Crystal; Space group; System; Method; Remark; Result; observed
ReTlS₄; I4₁/amd, #141; -; GGA-PBE; -; calculated band gap 0.84 eV; -
NiCo₂Mo₃; Cmmm, #65; -; PET-OMat-S (machine-learned potential); -; energy of formation 0.02 eV/atom; -
double perovskite BYNO; -; uniaxial [111] strain of -0.75%; GGA-PBE; -; "lattice constant a 8.495 Å; density 5.986 g/cm³; mean distance to the nearest neighbour 2.225 Å; shortest distance from Y to its first shell of neighbours 2.242 Å; longest distance from Y to its first shell of neighbours 2.242 Å; mean transverse strain 0.221 %"; "unstrained Ba2YNbO6 (Fm-3m): a = 8.441 Å (X-ray powder diffraction); unstrained Ba2YNbO6 (Fm-3m): density 6.11 g/cm³"
ZrTiCaSrO₆; F-43m, #216; -; r²SCAN; -; volume 12.9 Å³/atom; -
GaAlSb2; C2/m; -; DFT-LDA; -; calculated band gap 0.00 eV; -
rock-salt LaSe; Fm-3m; -; r²SCAN; -; energy of formation -2.26 eV/atom; formation enthalpy -405 kJ/mol (cubic, 298 K)
RuCoNiAl6; P-3m1; -; r²SCAN; -; density of states within about 0.4 eV of the Fermi level 0.493 states/eV per atom; -
NbFeSe₄; P-6m2, #187; (0001) biaxial strain, ε∥ = +2.4%, ε⊥ = 0; r²SCAN; -; net moment 0.36 μB/atom; -
monoclinic barium bismuthate; C2/m, #12; under biaxial strain of +1% in the (100) plane; r²SCAN+D4; -; volume 16.8 Å³/atom; unstrained BaBiO3 (C2/m): volume 16.35 Å³/atom (diffraction)
GaAlCu₂O₄; P-3m1, #164; -; GGA-PBEsol; without LO-TO splitting; top optical phonon 780 cm-1; -
ZrSi₄C₅; R3m, #160; -; GGA-PBE; -; lowest optical phonon at the zone centre (negative if imaginary) 47.01 cm⁻¹; -
ZnSiN2; P21/c; -1.5% biaxial strain in the (001) plane, other dimensions held; PBE+U; -; mean electron mass 0.33 m_e; -